First-principles data

DFT (r2SCAN) gives TiPtAl2 (P4/mmm) an atomic volume of 15.2 Å³/atom.

MACE-MPA-0 (machine-learned potential) gives tetragonal BNaO4Zr (I-4) an atomic volume of 14.3 Å³/atom.

WC gives trigonal Ag2Al9Cu (P-3m1) an atomic volume of 16.0 Å³/atom.

hybrid DFT (HSE06) predicts that Ru2NiAl3 (P-3m1) (+3% biaxial strain in the (0001) plane) has an atomic volume of 13.2 Å³/atom.

TPSS gives In2BP3 (I-4m2) (-3% uniaxial strain along [001]) an atomic volume of 20.5 Å³/atom.

MACE-MPA-0 (machine-learned potential) predicts that CaCu4P2 (R-3m) has an atomic volume of 14.9 Å³/atom.

DFT (LDA) predicts that trigonal CdHg5Te6 (P3m1) (ε_[0001] = -1.6%, uniaxial) has an atomic volume of 33.7 Å³/atom.

SevenNet-0 (machine-learned potential) predicts that orthorhombic CdPbSe4Sn2 (Pmmm) has an atomic volume of 27.1 Å³/atom.

r²SCAN+SOC predicts that Ti2N2S (I4/mmm) has an atomic volume of 16.6 Å³/atom.

OFR2 gives Ta4Ni3 (P6/mmm) an atomic volume of 14.4 Å³/atom.

PBEsol+D3(BJ) gives InGaO3 (Cmc21) (remark: doubtful: it relaxed to a cell whose proportions differ from the given one's by over 8%) an atomic volume of 11.9 Å³/atom. When InGaO3 (P63/mmc) is measured, the volume is 11.42 Å³/atom (diffraction).

PET-OMat-S (machine-learned potential) gives Cd4SeTe3 (Pm) an atomic volume of 34.7 Å³/atom.